Crystal, Space group, Case, Functional, Remark, Result, experimental value
wurtzite indium arsenide, "P63mc, no. 186", -, PBE+D3(BJ), -, lowest optical phonon frequency at Γ (imaginary shown as negative) 36.31 cm^-1, -
MgZnSe2, R-3m, at 1 GPa, PET-MAD-S 1.6 (machine-learned potential), -, mean atomic volume 19.5 Å³/atom, -
Ag-Cu-Ni-Sn compound Ag3Cu2NiSn2, "Pmm2, no. 25", -, MACE-MPA-0 (machine-learned potential), without LO-TO splitting, highest Γ-point phonon frequency 170 cm^-1, -
AgMgAsS3, Cc, -, PBE, -, E_f -0.53 eV atom⁻¹, -
tetragonal barium titanate, -, -1.5% equibiaxial strain in (100), PBEsol, -, "ΔE vs. the undeformed cell 4.842 meV/atom; average in-plane normal stress (+ tensile, − compressive) -4.101 GPa", -
ordered Cd0.5Zn0.5S0.5Se0.5, "P3m1, no. 156", -, PBE, -, cell length a 4.092 Å; unit-cell parameter c 6.836 Å; density 4.839 g cm⁻³; average nearest-neighbor distance ⟨dNN⟩ 2.487 Å, -
InGaAlN3 (indium gallium aluminum nitride), "P3m1, no. 156", -, r2SCAN, doubtful, mean clamped-ion dielectric constant 5.721, -
AlNb4SiC2, "Pm, no. 6", at p = 20 GPa, r2SCAN, -, calculated band gap 0.00 eV, -
VSe2 (vanadium diselenide), -, "two-dimensional (2D) nanosheet, under an in-plane biaxial strain of +2%", rSCAN, -, largest local magnetic moment (spin contribution) 1.120 μB; ΔE vs. the undeformed cell 8.709 meV/atom; mean normal membrane stress (tension positive) 2.212 N/m, -
AcN (actinium nitride), "P63mc, no. 186", -, PET-OMat-S (machine-learned potential), without LO-TO splitting, highest Γ-point phonon frequency 399 cm^-1, -
ordered NbS1.75Se0.25, "Cm, no. 8", -, PBE+D3(BJ), -, mean atomic volume 19.1 Å³/atom, -
CaTi2S4 (calcium titanium sulfide), "Imma, no. 74", -, PET-OMat-S (machine-learned potential), -, mean atomic volume 21.5 Å³/atom, -
CsSrF3 (cesium strontium fluoride), "R-3c, no. 167", -, PBE, -, mean atomic volume 22.5 Å³/atom, -
PbTiS3, Pm-3m, at 6 GPa, revPBE, -, mean atomic volume 20.9 Å³/atom, -
CaHI (calcium hydride iodide), -, "two-dimensional (2D) nanosheet, constrained to the CaHBr lattice", PBE, -, reciprocal of the direction-averaged inverse hole effective mass 0.503 mₑ, -
ordered Sn0.125Ge0.875S, "Cm, no. 8", -, rVV10, doubtful, me* 0.31 mₑ, -
B2 RuNb, Pm-3m, -, PET-MAD-S 1.6 (machine-learned potential), without LO-TO splitting, highest Γ-point phonon frequency 177 cm^-1, -
ordered Hf0.25Ti0.75Si, "Pm, no. 6", +3% equibiaxial strain in (001), PBE, -, electronic density of states near the Fermi level (within about 0.2 eV) 0.322 states/eV per atom, -
ordered BaZr0.5Ti0.5O3, "P4/mmm, no. 123", "under uniaxial strain of +3% in the [001] direction, other dimensions fixed", r2SCAN, -, ΔE vs. the undeformed cell 11.17 meV/atom; uniaxial stress (tension positive) 8.169 GPa, -
cubic tungsten trioxide, -, -, r2SCAN, -, ΘD (elastic) 610.9 K, "WO3 (phase not stated): Debye temperature = 380 K (1 to 55 K, calorimetric, heat capacity)"
LiTi2N3 (lithium titanium nitride), "Cmcm, no. 63", -, PBEsol, -, compression modulus 141 GPa, -
ordered W0.5Mo0.5SSe, "Pm, no. 6", +3% equibiaxial strain in (001), GFN1-xTB (tight binding), doubtful: it relaxed to a cell whose proportions differ from the given one's by over 8%, calculated Eg^dir 0.964 eV, "W0.5Mo0.5SSe (alloy, P63/mmc): optical gap = 1.74 eV (nanostructure, UV-Vis absorbance)"
FeNiB2 (iron nickel boride), "Pmn21, no. 31", -, PBEsol, -, maximum distance from Ni to its first-shell neighbors 2.172 Å, -
ordered Mg0.5Zn0.5Te, "P3m1, no. 156", -, PBEsol, -, mean atomic volume 30.6 Å³/atom, -
RbNbF3 (rubidium niobium fluoride), "Pm-3m, no. 221", -, PBE, -, cell length a 4.367 Å; density 4.693 g cm⁻³; average nearest-neighbor distance ⟨dNN⟩ 2.364 Å; minimum first-shell coordination distance d_min of F 2.183 Å; maximum distance from F to its first-shell neighbors 2.183 Å, -
B2 ruthenium aluminide, -, -, PET-OMat-S (machine-learned potential), -, mean atomic volume 13.6 Å³/atom, volume = 13.39 Å³/atom (diffraction)
Sc-Ni-Zn compound ScNiZn2, "Fm-3m, no. 225", -, PBEsol, -, mean atomic volume 14.2 Å³/atom, -
Ni3WO6, R3, -, PBE, doubtful, reciprocal of the direction-averaged inverse hole effective mass 2.128 mₑ, -
Cd4SnGeSi2N8, P1, -, PET-OMAD-S (machine-learned potential), -, E_f -0.32 eV atom⁻¹, -
TaGe2 (tantalum digermanide), "I4/mmm, no. 139", uniaxial strain ε = +2% along [100], PBEsol, without LO-TO splitting, highest Γ-point phonon frequency 226 cm^-1, -
Mg2Cd4ZnS7, R-3m, -2% biaxial strain in the (0001) plane, PBE, -, ε⊥ (normal to the (0001) plane) 1.491 %, -
wurtzite indium antimonide, -, -, MACE-MPA-0 (machine-learned potential), -, compression modulus 40 GPa, InSb (F-43m): bulk modulus = 46.2 GPa